Calculated properties

rhombohedral CrAl3O6 [R3, rhombohedral], under 6 GPa pressure / DFT (PBE) / total magnetic moment per atom 0.3 Bohr magnetons per atom
fluorite-type cobalt disilicide / PBEsol+SOC / average DOS within approximately ±0.2 eV of the Fermi level 0.339 states/eV per atom / average band velocity magnitude at EF 7.593 10⁵ m/s
tetragonal Ag2Cu2PF [P4mm, tetragonal], under 15 GPa pressure / DFT-LDA / average DOS within approximately ±0.2 eV of the Fermi level 0.249 states/eV per atom
rhombohedral Ga2InAl2N5 [R3m, rhombohedral], under biaxial strain of +1% in the (0001) plane / DFT-LDA / mean atomic volume 10 Å3/atom
Cu3Au-type TaIr3 / DFT (PBEsol) / average DOS within approximately ±0.2 eV of the Fermi level 0.361 states/eV per atom / average band velocity magnitude at EF 6.129 10⁵ m/s
rhombohedral bismuth telluride [R-3m, rhombohedral], under biaxial strain of +2.4% in the (0001) plane, other dimensions fixed / PBE+D3 / energy difference ΔE with respect to the unstrained lattice 10.45 meV per atom / direction-averaged in-plane stress σip (positive for tension) 1.930 GPa
rocksalt silver bromide [Fm-3m, cubic] / r2SCAN meta-GGA / bulk modulus B0 46 GPa [lab value: bulk modulus 40.6 GPa (rock salt, 298 K, adiabatic, ultrasonic pulse)]
monoclinic ordered Cd0.5Zn0.5S [Cm, monoclinic], -0.5% uniaxial deformation along [001] / DFT (PBEsol) / maximum first-shell bond length around sulfur 2.513 angstrom / mean strain normal to the load axis 0.174 %
triclinic CuPbF6 [P-1, triclinic], [001]–[100] shear strain: +2.25% / HSEsol / calculated energy gap 1.7 eV
tetragonal aluminum niobate [P-4m2, tetragonal] / DFT (PBE) / theoretical density 5.062 g/cm3 / avg. NN distance rNN 1.909 angstrom / a 3.402 angstrom / length of lattice vector c 5.213 angstrom / mean bond length between the Al site and its 4 nearest neighbours 1.910 angstrom
LuGe2TaO6 [Fm-3m] / DFT (PBEsol) (remark: without LO-TO splitting) / highest Γ-point phonon frequency 913 1/cm
monoclinic ordered Si0.5Ge0.125Sn0.375 [Cm, monoclinic], under biaxial strain of +2.4% in the (001) plane / r2SCAN meta-GGA / mean atomic volume 26 Å3/atom
tetragonal Hf2Rh [I4/mcm, tetragonal] / PET-MAD-S 1.6 (machine-learned potential) / polycrystalline shear modulus in the Voigt-Reuss-Hill approximation 28.22 GPa / VRH Young's modulus 78.98 GPa / single-crystal elastic constant C11 184.8 GPa / single-crystal elastic constant C12 131.8 GPa / single-crystal elastic constant C13 83.93 GPa / single-crystal elastic constant C33 207.1 GPa
ZrSnSe4, freestanding sheet, uniaxial Δa/a0 = -1%, with a the shortest lattice vector / PET-OMAD-S (machine-learned potential) / energy difference ΔE with respect to the unstrained lattice 0.750 meV per atom / uniaxial stress as force per unit width (positive for tension) -0.586 N/m
trigonal InAl2P2N [P3m1, trigonal] / r2SCAN+D3(BJ)-ATM (remark: without LO-TO splitting) / highest Γ-point phonon frequency 548 1/cm
rhombohedral Li2BiVO6 [R3, rhombohedral] / DFT (PBE) / hole conductivity effective mass (directional harmonic mean) 2.052 m₀
Pb4SnTe5 [I4/mmm] / PET-MAD-S 1.6 (machine-learned potential) / lowest Γ-point phonon frequency excluding acoustic modes (imaginary reported as negative) -44.82 1/cm
Cd5ZnS6 [R3], -3% biaxial strain in the (0001) plane, other dimensions held / PBE0@PBE / calculated energy gap 3.1 eV
orthorhombic magnesium silicon nitride [Pna2_1, orthorhombic] / DFT (PBE) / lowest Γ-point phonon frequency excluding acoustic modes (imaginary reported as negative) 214.0 1/cm / one-third of the trace of the high-frequency dielectric tensor 4.351
rhombohedral Y6WO12 [R-3, rhombohedral] / DFT (PBEsol) (remark: doubtful: it includes the strain energy of another functional's geometry) / formation energy -3.5 eV atom⁻¹ [lab value: formation enthalpy -6694 kJ/mol]
CuPt-ordered In0.5Al0.5P [R3m, rhombohedral] / PBE+SOC (remark: doubtful: it includes the strain energy of another functional's geometry) / formation energy -0.4 eV atom⁻¹
cubic TaNiAl2 [Fm-3m, cubic] / DFT-LDA / mean atomic volume 14 Å3/atom
YTiO3 [Pm-3m] / DFT (PBE) / theoretical density 5.224 g/cm3 / avg. NN distance rNN 2.104 angstrom / a 3.887 angstrom / smallest separation between any titanium atom and another atom 1.943 angstrom
rhombohedral Mg6As3Bi [R-3m, rhombohedral], under biaxial strain of -0.75% in the (0001) plane / DFT (PBEsol) / a 9.083 angstrom / length of lattice vector c 10.39 angstrom / theoretical density 3.890 g/cm3 / avg. NN distance rNN 2.672 angstrom / shortest Bi nearest-neighbour distance 2.891 angstrom / maximum first-shell bond length around bismuth 2.891 angstrom
WReO6 [P4/mmm] / PET-OMat-S (machine-learned potential) / lowest Γ-point phonon frequency excluding acoustic modes (imaginary reported as negative) 56.49 1/cm
cubic titanium carbide / r2SCAN meta-GGA (remark: without LO-TO splitting) / highest Γ-point phonon frequency 509 1/cm
rhombohedral TiCuAl2 [R3m, rhombohedral] / PET-OMat-S (machine-learned potential) / lowest Γ-point phonon frequency excluding acoustic modes (imaginary reported as negative) 86.54 1/cm
hexagonal silica [P6_322, hexagonal] / Vashishta (force field) / mean atomic volume 15 Å3/atom [lab value: SiO2 (P3121): volume 12.62 Å³/atom (diffraction)]
2H-gold / PBE+D3 / average band velocity magnitude at EF 12.22 10⁵ m/s
AgMn4O8 [R-3m], +2.4% uniaxial strain along [11-20] / DFT (PBEsol) / mean strain normal to the load axis -0.703 %
ErNiSi3 [Cmmm] / DFT (PBE) / mean atomic volume 16 Å3/atom [lab value: volume 16.12 Å³/atom (295 K, diffraction)]
monoclinic IrCo [Pm, monoclinic], under biaxial strain of -2% in the (010) plane / DFT (PBE) / mean atomic volume 13 Å3/atom